Ti₂Nb₅Ga₃Al₂₀ [Cmmm, orthorhombic] by r2SCAN => K_0 128 GPa
PbBi₆O₄(PO₄)₄ [P1̄, triclinic] by HSE06 => optical dielectric constant 4.07, lowest optical phonon frequency ω_opt(Γ) 29 cm^-1, frequency of the highest optical mode at the Γ point (LO–TO splitting included) 1137 cm^-1
CaYCoRuSi2 [P-4m2] by r2SCAN => site magnetic moment (max.) 0.11 Bohr magnetons, J_s 0.04 T, abs(P(E_F)) 17 %, energy of the lowest non-ferromagnetic order relative to the ferromagnetic state 5 meV per magnetic atom
Sc6FePd2 [P-62m] by r2SCAN => volume per atom 20.2 Å^3/atom
CoPd₅Te₄ [C2, monoclinic] by r2SCAN => formation enthalpy -0.30 eV/atom
K₄LaBi₃S₈ [R3̄m, rhombohedral] by G₀W₀@r²SCAN (with r²SCAN's spin-orbit coupling added) => calculated G0W0+SOC direct band gap 2.27 eV, calculated direct QP gap minus fundamental QP gap (G_0W_0, SOC included) 0.23 eV
NaTlF₄ [P3, trigonal] by r²SCAN+rVV10 => shear modulus G 37 GPa, Young's modulus of elasticity 99 GPa
MgCdAs₄ [F222, orthorhombic] by r2SCAN => K_0 44 GPa
Ba2ZnWO6 [Fm-3m] by r2SCAN => formation enthalpy -2.71 eV/atom
Bi₂Pt₃Te₄ [P3̄m1, trigonal] by r²SCAN+D4 => K_0 55 GPa
ScFeOs₂Al₂(022̄1) surface [P3̄m1, trigonal] by r2SCAN (remark: perhaps lowered by a distortion) => surface energy σ 2.22 J m⁻²
Zn2GaGeSiAs5 [C2221] by r²SCAN+rVV10 => mass per unit volume 5.13 g/cm³, decomposition energy ΔE_d (compound minus competing phases) 4 meV/atom, E_coh 3.33 eV/atom
Sc₄Se₃SCl₄ [Cmm2, orthorhombic] by a fit to the RPA's screening (on r²SCAN's bands) => screening wave vector 1.24 Å⁻¹
In13Ga3Sb22 [P3m1] by r²SCAN+rVV10 => formation enthalpy -0.13 eV/atom
Cu2HgSnS4 [I-42m] by r²SCAN+rVV10 => shear modulus G 23 GPa, Young's modulus of elasticity 64 GPa
Sr2FeScO5 [Ima2], element: O by r²SCAN+U => surface oxygen vacancy formation energy 2.61 eV
CaCu₂SiSe₄ [I4̄2m, tetragonal] by r²SCAN+rVV10 => K_0 54 GPa
TlO(OH) [Pnma, orthorhombic] by r²SCAN+rVV10 => K_0 96 GPa
Hg₅Cd₁₁P₃₂ [P1, triclinic] by r²SCANh => volume per atom 23.3 Å^3/atom
vanadium pentafluoride (VF₅) [P1, triclinic] by r²SCAN+rVV10 => volume per atom 18.4 Å^3/atom [measured: VF5 (Pnma): volume 14.16 Å³/atom (diffraction)]
CdZnO₂ [Pmc2₁, orthorhombic] by the study of doping limits (r²SCAN, against HSE06's band edges) => p-type pinning level E_pin − E_VBM 0.30 eV, upper limit of the Fermi level under n-type doping, measured down from the CBM -2.11 eV
Sr2ZnO2Cl2 [I4/mmm] by HSE06 => calculated band gap 3.36 eV [measured: band gap 3.66 eV (powder, 295 K, diffuse reflectance)]
ScPt₇(2 1 1) surface [Fm3̄m, cubic] by r2SCAN => surface energy σ 1.92 J m⁻²
PbTcO₃ [C2/c, monoclinic] by r2SCAN => K_0 140 GPa
Li₂TiN₂ [P3̄m1, trigonal] by r2SCAN => magnetic moment 0.00 μB per atom
Ca₂Ge₇O₁₆ [P4̄b2, tetragonal] by HSE06 => formation enthalpy -2.00 eV/atom
Co₆GaAlB₆ [Cmcm, orthorhombic] by r2SCAN => mass per unit volume 6.77 g/cm³, decomposition energy ΔE_d (compound minus competing phases) 66 meV/atom, E_coh 5.36 eV/atom, density of states at the Fermi energy 0.28 per eV per atom
CoIr6Al [P4/mmm] by r2SCAN => magnetic moment 0.35 μB per atom
ZrPd₃ [Pm3̄m, cubic] by PBEsol => volume per atom 15.6 Å^3/atom [measured: ZrPd3 (P63/mmc): volume 15.74 Å³/atom (diffraction)]
Li₆Rh₄Pt₈Ge₃Si₃ [P3̄m1, trigonal] by r²SCAN+rVV10 => mass per unit volume 10.68 g/cm³, decomposition energy ΔE_d (compound minus competing phases) 265 meV/atom, E_coh 4.98 eV/atom, density of states at the Fermi energy 0.45 per eV per atom
Rb₂Bi₆O₃S₆Cl₂(0 1 1̄) surface [P1̄, triclinic] by r²SCAN+rVV10 => surface energy σ 0.41 J m⁻²
Ba₄RhPt₃Si₃Sb [R3, rhombohedral] by r2SCAN => shear modulus G 26 GPa, Young's modulus of elasticity 70 GPa